DFT results

Ag4Ga7Al [Amm2] by LDA (remark: doubtful: it includes the strain energy of another functional's geometry) => ΔEf 0.0 eV per atom
Ti3Al [P63/mmc] by WC (remark: doubtful: it includes the strain energy of another functional's geometry) => ΔEf -0.3 eV per atom; vs experiment: formation enthalpy -100 kJ/mol
boron phosphide [No. 187] by r²SCAN+rVV10 => ΔEf -0.1 eV per atom; vs experiment: BP (phase not stated): formation enthalpy -27.6 kcal/mol (298 K, crystalline, fluorine bomb calorimetry)
GeZrO₄ [No. 65] by LDA => ΔEf -2.9 eV per atom
ZrWSi₄ [No. 22] by PET-MAD-S 1.6 (machine-learned potential) => ΔEf -0.3 eV per atom
ordered GeS₁.₅Te₀.₅ [No. 156] by PBE+D3(BJ) => ΔEf -0.2 eV per atom
Ag₆GaSb [No. 25] by PET-OMAD-S (machine-learned potential) => ΔEf 0.0 eV per atom
Na₂TaNbO₆ [No. 146] by SevenNet-0+D3(BJ) (machine-learned potential) => ΔEf -2.6 eV per atom
Sn₂Si₃CGe₄ [No. 160] by PET-MAD-S 1.6 (machine-learned potential) => ΔEf 0.4 eV per atom
In₅Sb₄Bi [No. 119] by PET-OMAD-S (machine-learned potential) => ΔEf 0.0 eV per atom
ZrTi2MoN4 [R3m] by PET-MAD-S 1.6 (machine-learned potential) => ΔEf -1.5 eV per atom
Sr₂ScTaO₆ [No. 25] by PBEsol (remark: doubtful: it includes the strain energy of another functional's geometry) => ΔEf -3.2 eV per atom